Calculated properties

With HSE06@PBE, we obtain for a free-standing 2D crystal of GeS₄Sn (space group #88) (2-layer) a calculated band gap of 2.25 eV.
Calculations on wurtzite BP (101̄0) (space group #186) (11.1 Å thick film) with PBE yield a calculated band gap of 0.56 eV. In the lab, bulk BP (adamantine, F-43m) shows a band gap of 2.0 eV (300 K).
Calculations on Ge₄SeSnTe₄ (space group #160) with PBE yield a calculated band gap of 0.47 eV.
With PBE, we obtain for La₂O₆W (112̄0) (space group #148) (6.4 Å thick film) a calculated band gap of 3.22 eV.
Calculations on O₂SZn₃ (100) (space group #44) (3.5 Å thick film) with PBE+D3(BJ) yield a calculated band gap of 2.62 eV.
Calculations on CoPt (space group #166) with rev-vdW-DF2 yield a calculated band gap of 0.00 eV. Experimentally, CoPt (P4/mmm) has a band gap of 0 eV (metallic, no gap).
With PBE0@PBE, we obtain for zinc-blende SiGe (space group F-43m) a calculated band gap of 1.75 eV. When Si0.5Ge0.5 (alloy, amorphous) is measured, the optical gap is 1.45 eV (film, hydrogenated a-Si,Ge:H, about 50 at.% Ge, glow discharge, Tauc plot).
Calculations on CuP₂ (space group #14) with r2SCAN yield a calculated band gap of 1.01 eV. As measured, it has a band gap of 1.51 eV (optical absorption edge at room temperature).
With PBE, we obtain for AsGa₃NP (112̄0) (space group #156) (3.7 Å thick film) a calculated band gap of 2.20 eV.
With r2SCAN+rVV10, we obtain for TiW₂ (space group #69) a calculated band gap of 0.00 eV.
Calculations on a free-standing 2D crystal of SiTe₂ (space group #164) (3-layer) with PBE+D3(BJ) yield a calculated band gap of 0.00 eV.
With LDA, we obtain for Sb (space group #225) a calculated band gap of 0.00 eV. Experiment gives Sb (amorphous) a band gap of 0.1 eV.
Calculations on ClK (001) (12.5 Å thick film) with HSE06 yield a calculated band gap of 6.24 eV. In experiments on bulk ClK (rock salt, Fm-3m), the band gap is 8.7 eV (mostly low-temperature values).
Calculations on NiSeTe (112̄0) (space group #156) (7.5 Å thick film) with WC yield a calculated band gap of 0.00 eV.
With HSE06@PBE, we obtain for AlGaP₃Tl (010) (space group #44) (8.0 Å thick film) a calculated band gap of 1.80 eV.
Calculations on the (100) surface of YAl2N3 (space group P21/m) (16.7 Å film) with r2SCAN (remark: doubtful: the gap is so narrow that the bands may be crossed or inverted) yield a calculated band gap of 0.04 eV.
With r2SCAN, we obtain for a free-standing 2D crystal of S₂W a calculated band gap of 1.89 eV.
With HSE03, we obtain for Mo₃SSeTe₆W (space group #6) a calculated band gap of 0.97 eV.
Calculations on O₄SiTi (space group #31) with PBEsol yield a calculated band gap of 1.66 eV.
With HSE06@PBE, we obtain for Al2PAs (space group Pmc21) a calculated band gap of 2.36 eV.
Calculations on HCdOCl (space group P63mc) with HSE06@PBE yield a calculated band gap of 3.92 eV.
Calculations on half-Heusler GeHfPt with PBE yield a calculated band gap of 1.16 eV.
With PBE+D3(BJ), we obtain for a free-standing 2D crystal of In₂SeTe (space group #160) (3-layer) a calculated band gap of 0.55 eV.
With PBE, we obtain for AsGaInP (112̄0) (space group #156) (4.1 Å thick film) a calculated band gap of 1.75 eV.